First-principles data

Formula, Space group, Functional, Volume [Å³ per atom], experiment
AlGa2Pt2PdZr3, Amm2, r2SCAN meta-GGA, 17.6, -
TiLiCsO3, Cmcm, r2SCAN meta-GGA, 16.9, -
Ca8Sb5Br, I-4, r²SCAN+rVV10, 29.9, -
C10H8Br2N2Zn, P-1, r²SCAN+rVV10, 12.0, "volume 12.84 Å³/atom (191 K, diffraction)"